* δ′-NTi2: r2SCAN mean linear thermal expansion at 300 K 5.1 ppm/K, mean linear thermal expansion from 300 to 1000 K 6.3 ppm/K, fully quasi harmonic thermal expansion at 300 K 5.2 ppm/K, mean Gruneisen parameter at 300 K 1.11, thermal pressure at 300 K 2.8 MPa/K, zero point swelling 0.58 % of volume
* ZB InP: r2SCAN+rVV10 mean linear thermal expansion at 300 K 4.3 ppm/K, mean linear thermal expansion from 300 to 1000 K 5.0 ppm/K, fully quasi harmonic thermal expansion at 300 K 4.4 ppm/K, mean Gruneisen parameter at 300 K 0.62, thermal pressure at 300 K 0.90 MPa/K, zero point swelling 0.38 % of volume; vs expt.: linear thermal expansion coefficient 4.6 10⁻⁶/K (sphalerite, 300 K), Grüneisen parameter 0.6 (high-temperature value, thermal expansion)
* alpha-Li2O: r2SCAN mean linear thermal expansion at 300 K 21.0 ppm/K, fully quasi harmonic thermal expansion at 300 K 23.0 ppm/K, mean Gruneisen parameter at 300 K 1.43, thermal pressure at 300 K 5.1 MPa/K, zero point swelling 2.48 % of volume, volume at 300 K 8.24 Å³/atom; vs expt.: linear thermal expansion coefficient 33.6 10⁻⁶/K (298 to 1273 K), volume 8.22 Å³/atom (diffraction)
* ceria (CeO2) [Fm-3m]: r2SCAN mean linear thermal expansion at 300 K 10.7 ppm/K, mean linear thermal expansion from 300 to 1000 K 11.8 ppm/K, fully quasi harmonic thermal expansion at 300 K 11.4 ppm/K, mean Gruneisen parameter at 300 K 2.34, thermal pressure at 300 K 6.0 MPa/K, zero point swelling 0.68 % of volume; vs expt.: linear thermal expansion coefficient 12 10⁻⁶/K (rounded value, listed for 800 °C under reducing conditions)
* Ag2MgSnS4 [I-4]: r2SCAN mean linear thermal expansion at 300 K 5.7 ppm/K, mean linear thermal expansion from 300 to 1000 K 6.5 ppm/K, fully quasi harmonic thermal expansion at 300 K 5.9 ppm/K, mean Gruneisen parameter at 300 K 0.60, thermal pressure at 300 K 0.95 MPa/K, zero point swelling 0.51 % of volume
* As2Ni4Y [P42/mnm]: r2SCAN mean linear thermal expansion at 300 K 12.6 ppm/K, mean linear thermal expansion from 300 to 1000 K 13.3 ppm/K, fully quasi harmonic thermal expansion at 300 K 13.5 ppm/K, electrons part of thermal expansion 0.2 ppm/K, mean Gruneisen parameter at 300 K 2.05, thermal pressure at 300 K 5.8 MPa/K
* T′-CuLa2O4: r2SCAN mean linear thermal expansion at 300 K 11.3 ppm/K, mean linear thermal expansion from 300 to 1000 K 12.4 ppm/K, fully quasi harmonic thermal expansion at 300 K 12.1 ppm/K, mean Gruneisen parameter at 300 K 1.85, thermal pressure at 300 K 4.6 MPa/K, zero point swelling 0.69 % of volume; vs expt.: CuLa2O4 (Cmce): linear thermal expansion coefficient 13.8 10⁻⁶/K (293 to 1273 K, mean value)
* Cu2HgSiS4 [I-42m]: r2SCAN mean linear thermal expansion at 300 K 10.2 ppm/K, mean linear thermal expansion from 300 to 1000 K 11.1 ppm/K, fully quasi harmonic thermal expansion at 300 K 10.7 ppm/K, mean Gruneisen parameter at 300 K 1.25, thermal pressure at 300 K 2.4 MPa/K, zero point swelling 0.61 % of volume